Calculated properties

DFT (r2SCAN) run on HT-TiPtGe in Pnma finished: volume = 16 Å³/atom
DFT (r2SCAN) run on TaIrAl2 in Fm-3m finished: volume = 15 Å³/atom
r²SCAN+U run on MgAlCrO4 in Imma finished: volume = 10 Å³/atom
DFT (r2SCAN) run on rhombohedral Sr₂CuGa in #160 finished: volume = 34 Å³/atom
DFT (r2SCAN) run on DyBiThO2 in P4/nmm finished: volume = 20 Å³/atom
r²SCAN+rVV10 run on tetragonal BiAl₂S₄ in #126 finished: volume = 24 Å³/atom
HSE06+D3 run on SiAsH in P3m1 finished: volume = 18 Å³/atom
DFT (r2SCAN) run on rhombohedral PbCdF₄ in #166 finished: volume = 15 Å³/atom
r²SCAN+rVV10 run on orthorhombic WS₂ (tungsten(IV) sulfide) in #58 finished: volume = 17 Å³/atom; vs lab value: WS2 (R3m): volume 17.74 Å³/atom (diffraction)
DFT (r2SCAN) run on hexagonal CaPd₃Ga₂ in #191 finished: volume = 18 Å³/atom
DFT (r2SCAN) run on tetragonal Sn₂PoTe in #123 finished: volume = 33 Å³/atom
DFT (r2SCAN) run on cubic LiRuIn₂ in #216 finished: volume = 17 Å³/atom; vs lab value: LiRuIn2 (Fm-3m): volume 16.69 Å³/atom (diffraction)
hybrid DFT (HSE06) run on tetragonal RbK₃Nb₄N₈ in #81 finished: volume = 19 Å³/atom
DFT (r2SCAN) run on Ra2ScSbO6 in Fm-3m finished: volume = 14 Å³/atom
r²SCAN+rVV10 run on tetragonal Pb₃IBrF₄ in #107 finished: volume = 22 Å³/atom
DFT (r2SCAN) run on rhombohedral ZrTiC₂ in #166 finished: volume = 12 Å³/atom
rev-vdW-DF2 run on monoclinic TlIClF in #11 finished: volume = 29 Å³/atom
r²SCAN+rVV10 run on monoclinic K₂AgAs₃Se₆ in #14 finished: volume = 28 Å³/atom; vs lab value: volume 27.89 Å³/atom (diffraction)
DFT (PBEsol) run on tetragonal Li₂SrHg₂ in #139 finished: volume = 23 Å³/atom
DFT (r2SCAN) run on orthorhombic TlPd₂S₃ in #25 finished: volume = 22 Å³/atom
vdW-DF-cx run on monoclinic YScSe₂I₂ in #11 finished: volume = 32 Å³/atom
DFT (r2SCAN) run on rhombohedral LiTlO₂ in #166 finished: volume = 12 Å³/atom
DFT (r2SCAN) run on tetragonal Li₄TlTe₃ in #123 finished: volume = 26 Å³/atom
DFT (r2SCAN) run on trigonal La₄PtO₅ in #164 finished: volume = 18 Å³/atom
r²SCAN+rVV10 run on K3Au2Hg in Cmcm finished: volume = 33 Å³/atom
r²SCAN+rVV10 run on trigonal LaCu₄PO in #164 finished: volume = 14 Å³/atom
DFT (r2SCAN) run on rhombohedral Nb₂In₇C in #166 finished: volume = 22 Å³/atom
DFT (r2SCAN) run on hexagonal ScBeC in #194 finished: volume = 10 Å³/atom
r²SCAN+rVV10 run on monoclinic Y₆B₇F₆ in #12 finished: volume = 13 Å³/atom
DFT (r2SCAN) run on PbHf2O5 in Amm2 finished: volume = 14 Å³/atom
r²SCAN+rVV10 run on tetragonal La₂O₂Te (lanthanum oxytelluride) in #139 finished: volume = 22 Å³/atom; vs lab value: volume 22.26 Å³/atom (diffraction)
DFT (r2SCAN) run on UNpCo2 in P213 finished: volume = 15 Å³/atom